Crystal  Space group  Case  measured  Functional  Remark  Result
Pd4Ir4Si3Ge  I4mm  -  -  r2SCAN  -  density of states within about 0.4 eV of the Fermi level 0.466 states/eV per atom
WFe2Ni  P4/mmm  -1.6% biaxial strain in the (001) plane  -  PBEsol  -  net moment 0.4 μB per atom
PbCd3S3Se  R3m  -  -  N12  -  mean electron mass 0.28 electron masses
Ag5Ni3 intermetallic  P2/m  -  -  PBEsol  -  density of states within about 0.2 eV of the Fermi level 0.773 states/eV per atom; shear modulus (Hill average) 42.29 GPa; Young's modulus (Hill average) 115.8 GPa; Poisson's ratio (Hill average) 0.369; longitudinal speed of sound in a polycrystal 4.420 km/s; transverse speed of sound in a polycrystal 2.015 km/s
W3MoSe4Te4  Cm  +2% uniaxial strain along [100], other dimensions held  -  r2SCAN+D3(BJ)  doubtful  mean electron mass 0.54 electron masses
silver bismuth oxide AgBi3O6  P2/m  constrained to the CuBi3O6 lattice  -  PBEsol  doubtful  mean electron mass 1.18 electron masses
ordered Ge0.75Sn0.25Se0.5Te0.5  P4mm  -  -  mBEEF  -  volume 26 Å³ per atom
CdZn5Se2Te4  P3m1  -  -  PET-MAD-S 1.6 (machine-learned potential)  -  lowest optical phonon at the zone centre (negative if imaginary) 24.29 cm⁻¹
SrLi2Pt intermetallic  Cmcm  -  -  r2SCAN  -  density of states within about 0.2 eV of the Fermi level 0.281 states/eV per atom
TaV5Nb intermetallic  P-1  at 5 GPa  -  PBEsol  -  density of states within about 0.4 eV of the Fermi level 1.444 states/eV per atom
ordered AlGaS2.5Se0.5  C2  -  -  PBEsol  -  volume 18 Å³ per atom
ordered Ba0.5Sr0.5Nb2O6  P2/m  (100) biaxial strain, ε = -1.2%  unstrained Ba0.5Sr0.5Nb2O6 (alloy, P4bm): smallest direct gap = 4.4 eV (photoelectrolysis quantum efficiency)  DSH  -  computed smallest direct gap 5.597 eV
scandium indium selenide ScIn2Se4  Imma  -  -  PBEsol  -  computed band gap 0.0 eV
YGaSnSi  P4/mmm  +1% biaxial strain in the (110) plane  -  r2SCAN  -  lattice constant a 4.321 Å; lattice constant c 9.189 Å; density 5.913 g/cm³; mean distance to the nearest neighbour 2.896 Å; shortest distance from Sn to its first shell of neighbours 3.030 Å; longest distance from Sn to its first shell of neighbours 3.557 Å
HfPt2Ni  I4/mmm  -  -  HSE06  -  elastic Debye temperature 324.0 K
Rb2AuTlF6  Fm-3m  on the lattice of Rb2AgTlF6  -  PBEsol  -  density of states within about 0.2 eV of the Fermi level 0.270 states/eV per atom
Cs3KAg2P2  Pm  -  -  HSE06  -  energy of formation -0.3 eV per atom
TiCu2Al  Fm-3m  +1.2% biaxial strain in the (111) plane  -  r2SCAN  -  density of states within about 0.2 eV of the Fermi level 0.406 states/eV per atom; mean Fermi velocity 5.237 10⁵ m/s; energy relative to the unstrained cell 3.669 meV/atom; mean in-plane stress, positive in tension 3.829 GPa
LiLuNiPb intermetallic  F-43m  (001) biaxial strain, ε = +0.5%  -  MS-B86bl  -  hole mass (harmonic mean over directions) 0.220 m_e; energy relative to the unstrained cell 0.208 meV/atom; mean in-plane stress, positive in tension 0.830 GPa
titanium gold boride TiAuB  P-3m1  -  -  r2SCAN  -  computed band gap 0.0 eV
ordered Ga0.4Sc0.6N  C2/m  -  -  HSE06  -  volume 11 Å³ per atom
ordered Sr0.5Ca0.5Pt3Al2  P6/mmm  constrained to the SrCaPt6Ga4 lattice  -  PBEsol  doubtful  density of states within about 0.4 eV of the Fermi level 0.268 states/eV per atom
TaSn2S2Se4  C2/m  -  -  v2-sregTM  -  computed band gap 0.0 eV
post-aragonite CaCO3  -  at 4 GPa  CaCO3 (R-3c) at ambient pressure: volume = 12.25 Å³/atom (diffraction)  r2SCAN  -  volume 10 Å³ per atom
Sr4Pd8Bi3Sb  Fmm2  -  -  r2SCAN  -  lattice constant a 9.525 Å; lattice constant b 14.35 Å; lattice constant c 11.42 Å; density 8.297 g/cm³; mean distance to the nearest neighbour 2.817 Å; shortest distance from Sb to its first shell of neighbours 2.693 Å
AuPbBi intermetallic  P3m1  (0001) biaxial strain, ε = -1%  -  PBEsol  doubtful  energy relative to the unstrained cell 0.797 meV/atom
PbCd4Se5  Imm2  -4.5% uniaxial strain along [001], other dimensions held  -  HSE06  -  computed smallest direct gap 2.286 eV; energy relative to the unstrained cell 11.51 meV/atom; uniaxial stress, positive in tension -2.451 GPa
C8H6N2O2S4  P-1  at 6 GPa  C8H6N2O2S4 (P-1) at ambient pressure: volume = 12.81 Å³/atom (298 K, diffraction)  PET-OMat-S+D3(BJ) (machine-learned potential)  -  volume 10 Å³ per atom
La2AsN  P4/mmm  +2.4% uniaxial strain along [110]  -  PBEsol  -  energy relative to the unstrained cell 6.809 meV/atom; uniaxial stress, positive in tension 3.730 GPa
ordered SrCuSi0.5Ge2.5  Amm2  constrained to the Sr2Pd2SiGe5 lattice  -  BLYP  -  density of states within about 0.2 eV of the Fermi level 0.238 states/eV per atom
C4Si  R3m  +1.2% [0001] uniaxial strain  -  PET-MAD-S 1.6+D3(BJ) (machine-learned potential)  -  energy relative to the unstrained cell 3.011 meV/atom; uniaxial stress, positive in tension 10.80 GPa
hafnium niobium boride Hf2Nb2B3  C2/m  (001) biaxial strain, ε = -1%  -  r2SCAN  -  density of states within about 0.2 eV of the Fermi level 0.404 states/eV per atom; energy relative to the unstrained cell 3.250 meV/atom; mean in-plane stress, positive in tension -3.456 GPa